With LDA, we obtain for InZnGaAl2 in I4mm an average DOS within approximately ±0.2 eV of the Fermi level of 0.356 states/eV per atom. With Hartree-Fock, we obtain for K1 Se1 in P6₃/mmc (remark: without LO-TO splitting) a highest phonon wavenumber at q = 0 (without LO–TO splitting) of 281 cm⁻¹. With LAK, we obtain for B2 NiMn in Pm3̄m (uniaxial [001] strain of +4.5%) a total magnetic moment per atom of 2.42 Bohr magnetons per atom. With r2SCAN, we obtain for Ge1 W1 Zr1 in P6̄2m (in the unit cell of TiWGe) a basal-plane resistivity due to electron-phonon scattering at 300 K of 199.8 uOhm cm, a phonon resistivity ρ_ph parallel to c at T = 300 K of 43.53 uOhm cm, an EPC constant λ of 0.937 and an electron MFP at 300 K of 1.657 nm. Calculations on Ag1 In1 Te2 in P4̄m2 with r2SCAN yield an enthalpy of formation of -0.36 eV/atom. When Ag1 In1 Te2 (I-42d) is measured, the formation enthalpy is -115 kJ/mol, or -0.298 eV per atom (at 298 K, by electromotive force measurements). Calculations on Co3 Ni1 Rh2 in C2/m (uniaxial [001] strain of +2%) with r2SCAN+rVV10 yield an average DOS within approximately ±0.2 eV of the Fermi level of 0.845 states/eV per atom, a spin polarization near E_F of -58.14 % and a largest on-site spin moment of 2.095 μ_B. Calculations on alpha-PbO₂ (+1% [100] uniaxial strain, lateral dimensions fixed) with LDA yield a calculated E_gap of 0.00 eV. Experimentally, unstrained PbO2 (β, P42/mnm) has an optical gap of 1.7 eV. Calculations on Ba1 S4 Sr3 in P4/mmm (2 GPa) with PBEsol yield an average volume per atom of 27.0 A^3/atom. Calculations on Lu2 O7 Sn2 in C2/m with vdW-DF yield an average volume per atom of 16.7 A^3/atom. Calculations on wurtzite InN in P63mc with r2SCAN yield an average volume per atom of 15.6 A^3/atom. Experiment gives it a volume of 15.39 Å³/atom (diffraction). With PBEsol+DMFT, we obtain for Co5 Nb1 in P6̄2m a largest persistent d-electron local moment in the paramagnet of 0.390 μ_B, an instantaneous d-shell moment (maximum over sites) of 1.737 μ_B and a quasiparticle mass renormalisation of 1.680. With PBEsol, we obtain for Cd2 Hg1 S4 Sn1 in Pmm2 (remark: without LO-TO splitting) a highest phonon wavenumber at q = 0 (without LO–TO splitting) of 274 cm⁻¹. With r2SCAN, we obtain for Nb1 Pt1 in P4/mmm an average volume per atom of 16.2 A^3/atom. Calculations on Ga3 In1 P4 in Pm (3 GPa) with PBE0 yield a calculated E_gap of 2.62 eV. With SevenNet-0 (machine-learned potential), we obtain for Pd9 Ta1 V2 in P3̄m1 a transverse acoustic velocity v_T in polycrystalline form of 2.103 km/s and a Debye temperature from elastic constants of 284.5 K. Calculations on Al3 In1 N6 Sc2 in P3m1 with r2SCAN+rVV10 yield an effective mass of electrons of 0.56 m₀. With r2SCAN, we obtain for La2 O3 in R3̄ a calculated smallest direct gap of 4.258 eV. In experiments on La2 O3 (C-form, Ia-3), the optical gap is 5.6 eV (film, onset of strong absorption, UV absorption edge). With HSE06, we obtain for In3 O7 P1 in R3m a calculated smallest direct gap of 3.851 eV. Calculations on HfTi4S3Se7 in P3m1 with rVV10 yield an average volume per atom of 22.2 A^3/atom. With MACE-MPA-0+D3(BJ) (machine-learned potential), we obtain for Ba2 O5 Sb2 in P2₁/c a bulk modulus K of 63 GPa. Calculations on Cu4 La1 Si4 Sr1 in Cmmm with LDA yield an average volume per atom of 16.2 A^3/atom. Calculations on La3 Ru1 Zn2 in P4/mmm (ε_biax = -2.4% in the (001) plane) with PBEsol+DMFT yield a largest persistent d-electron local moment in the paramagnet of 0.135 μ_B, an instantaneous d-shell moment (maximum over sites) of 1.502 μ_B and a quasiparticle mass renormalisation of 1.042. Calculations on C3 Si2 Zr1 in Imm2 with GW (G0W0@r2SCAN) yield a calculated smallest direct gap of 0.840 eV. With PBEsol, we obtain for F6 K3 Na1 Rb2 in C2 an average volume per atom of 19.7 A^3/atom. Calculations on C1 Ga1 Nb2 in R3m with PBEsol yield an enthalpy of formation of -0.61 eV/atom. With r2SCAN, we obtain for Be1 Ge1 Li2 Se4 in I4̄ (remark: without LO-TO splitting) a highest phonon wavenumber at q = 0 (without LO–TO splitting) of 475 cm⁻¹. Calculations on Hf1 O4 Ti1 in P2/c (in the unit cell of HfZrO₄) with DD-r2SCANH yield a calculated smallest direct gap of 4.874 eV. Calculations on Pb2Ge7Si in Cm with PBEsol yield an enthalpy of formation of 0.16 eV/atom. With HSE06, we obtain for Mg3RuNi2In3 in P-62m an average volume per atom of 17.2 A^3/atom. Calculations on Br3 Cl3 Ge1 Rb1 Sc1 in P1 with r2SCAN yield a cell parameter a of 6.899 Å, a b lattice parameter of 6.906 Å, a length of lattice vector c of 7.366 Å, a calculated density of 2.996 g/cm³ and an avg. NN distance r_NN of 2.648 Å. Calculations on ZnAgAsO4 in Cmcm with r2SCAN+D3(BJ) yield an effective mass of electrons of 0.29 m₀. Calculations on Cu2 P1 S8 Sb1 in C2 with HSE06+D3(BJ) yield a hole effective mass (harmonic mean over directions) of 1.131 m₀, a G_H of 8.94 GPa, a Hill Young's modulus E_H of 23.44 GPa, a largest normal-mode wavenumber at the simulation cell's Brillouin-zone center of 633.9 cm⁻¹, a mixing enthalpy with respect to P1̄ CuPS₄ and P1̄ CuSbS₄ of -1.284 meV/atom and a Hill-averaged Poisson ratio of 0.312.